Computed values

Ac2SiBr2, neutral silicon-on-bromine antisite in a sheet, 35-site supercell by hybrid DFT (HSE06) (remark: doubtful) => electron affinity χ 3.75 eV
Sn2PtS2Se4 (space group Cm, no. 8) by MACE-MPA-0+D3(BJ) (machine-learned potential) => modulus of rigidity (Hill average) 21.34 GPa, Hill Young's modulus E_H 54.53 GPa, polycrystalline Poisson's ratio ν (Hill average) 0.278
Rb2Se2O7 (space group C2/c, no. 15), chlorine dopant on an oxygen site (site 1 of 4), 1/28 substitution by DSH => theoretical max. energy gap near E_F 5.435 eV, theoretical HOMO-LUMO energy gap ΔE_HL 5.435 eV, net magnetic moment of the simulation cell (spin only) 1 μ_B, max. atomic spin moment m_s 0.262 μ_B
Sr3Rh7Cu2 intermetallic (space group C2/m, no. 12) by HSE12s => density of electronic states g(E) within roughly 0.4 eV on either side of the Fermi level 0.597 states/eV per atom
Hf3Ti2C2N3 (space group Imm2), (010) surface, 4.5 Å film by r²SCAN+SOC => work function φ 2.45 eV
In4AlP2As3 (space group Cm, no. 8), mercury dopant on an indium site (site 2 of 4), 1/12 substitution by DFT (r2SCAN) => a-axis length 7.234 Å, b-axis length 4.188 Å, cell parameter along the c axis 17.43 Å, average bond length at the dopant site (4 nearest neighbors) 2.609 Å, relative change in mean atomic volume -0.197 %
NbMo5 (space group C2/m), (010) surface, 8.9 Å film by HSE03 (remark: doubtful) => density of electronic states g(E) within roughly 0.2 eV on either side of the Fermi level 0.592 states/eV per atom
SrAu2Ag2 intermetallic (space group I4/mmm, no. 139), palladium dopant on a silver site, 1/10 substitution by DFT (LDA) (remark: doubtful: it includes the strain energy of another functional's geometry) => energy of substitution -0.27 eV
SrHg3 intermetallic (space group P6_3/mmc, no. 194), barium dopant on a strontium site, with 25% barium by PBEsol+D3 => density of electronic states g(E) within roughly 0.4 eV on either side of the Fermi level 0.526 states/eV per atom
FeAsO4 (100) surface (space group Pmn2_1, no. 31), 8.7 Å thick film by DFT (r2SCAN) (remark: not the ground state) => theoretical bandgap energy 1.06 eV
TiRh3In2 intermetallic (space group Cmmm, no. 65) by MACE-MPA-0 (machine-learned potential) => average volume per atom 16.5 Å³/atom
HfTaSe (space group P4/nmm) by HSE03 => theoretical bandgap energy 0.00 eV
Hf2Se3Te (space group Pm, no. 6) by rVV10 => average volume per atom 27.4 Å³/atom
Ba2SrPd4Bi3 intermetallic (space group C222, no. 21), tin dopant on a bismuth site (5-fold site), 1/9 substitution by hybrid DFT (HSE06) => energy of substitution -0.16 eV
Sn4Ge5Si7 (space group P3m1, no. 156), neutral vacancy on the silicon sublattice (site 2 of 7), 48-atom cell, chemical potentials of the pure elements by r²SCAN+rVV10 (remark: doubtful) => formation energy 1.09 eV
Ru3Pt5 (space group P4/mmm) by vdW-DF2 (remark: doubtful: it includes the strain energy of another functional's geometry) => ΔE_f 0.19 eV per atom
Fe5B2Si (space group I4/mcm), Mn substituting for Si, 1 in 4 by DFT-PBEsol (remark: doubtful: it relaxed to a cell whose proportions differ from the given one's by over 8%) => density of electronic states g(E) within roughly 0.4 eV on either side of the Fermi level 0.912 states/eV per atom, spin polarisation in the vicinity of the Fermi level -35.82 %, net magnetic moment of the simulation cell (spin only) 28.26 μ_B, max. atomic spin moment m_s 1.876 μ_B
Mo2Ru5Co intermetallic (space group P4/mmm, no. 123) by DFT (r2SCAN) => density of electronic states g(E) within roughly 0.4 eV on either side of the Fermi level 0.921 states/eV per atom
Y2Pt4NiGa3 intermetallic (space group C222, no. 21), gold dopant on a platinum site (site 2 of 3), 1/12 substitution by SG4 => density of electronic states g(E) within roughly 0.4 eV on either side of the Fermi level 0.570 states/eV per atom
CoAu3Al6 (space group P3m1) by rev-vdW-DF2 => density of electronic states g(E) within roughly 0.4 eV on either side of the Fermi level 0.252 states/eV per atom
ScZrCoZn intermetallic (space group F-43m, no. 216), hafnium dopant on a zirconium site, with 25% hafnium by DFT (r2SCAN) => density of electronic states g(E) within roughly 0.4 eV on either side of the Fermi level 0.695 states/eV per atom
Pt3AuZn4 (space group P4/mmm), (110) surface, 8.1 Å film by WC (remark: doubtful: it includes the strain energy of another functional's geometry) => surface energy 2.01 J/m²
Pt2PdNi6 intermetallic (space group P4_2/mnm, no. 136), (100) facet, 11.5 Å thick film by DFT-PBEsol => work function φ 4.88 eV
Pd3Au2In2Sn intermetallic (space group R3m, no. 160), (11-20) facet, 6.6 Å thick film by DFT (r2SCAN) => work function φ 4.59 eV
Sr6GeN2 (space group C2/m), (010) surface, 5.3 Å film by r²SCAN+D3(BJ) => work function φ 2.48 eV
Li4ZnN2 (lithium zinc nitride) (space group R-3m, no. 166), (11-20) facet, 3.6 Å thick film by hybrid DFT (HSE06) => theoretical direct gap E_g,dir 1.970 eV
C11b Cr2Al, tungsten dopant on a chromium site, 1/18 substitution by optB88-vdW (remark: doubtful: it includes the strain energy of another functional's geometry) => energy of substitution 0.51 eV
ilmenite ZnSnO3 by hybrid DFT (HSE06) => theoretical max. energy gap near E_F 3.424 eV, theoretical HOMO-LUMO energy gap ΔE_HL 3.424 eV; vs expt.: band gap = 3.7 eV (powder, optical absorption)
H2MnAsO5 (space group C2/c, no. 15), neutral vacancy on the hydrogen sublattice, 36-atom cell, chemical potentials of the pure elements by vdW-DF2 (remark: not the ground state; doubtful: it includes the strain energy of another functional's geometry) => formation energy 1.02 eV
Y3CoAl3Si2 (space group P31m), neutral Co-on-Al antisite, 27-atom cell, from the pure elements by MACE-MPA-0 (machine-learned potential) => formation energy 0.93 eV
Sr3CaHf4O12 (strontium calcium hafnium oxide) (space group Pm, no. 6), tantalum dopant on a hafnium site (site 1 of 2), 1/8 substitution by B3LYP => theoretical max. energy gap near E_F 4.234 eV, theoretical HOMO-LUMO energy gap ΔE_HL 1.332 eV, net magnetic moment of the simulation cell (spin only) 1 μ_B, max. atomic spin moment m_s 0.448 μ_B
NiAl2O4 (space group I41/amd) by DFT-PBEsol => a-axis length 5.707 Å, cell parameter along the c axis 8.066 Å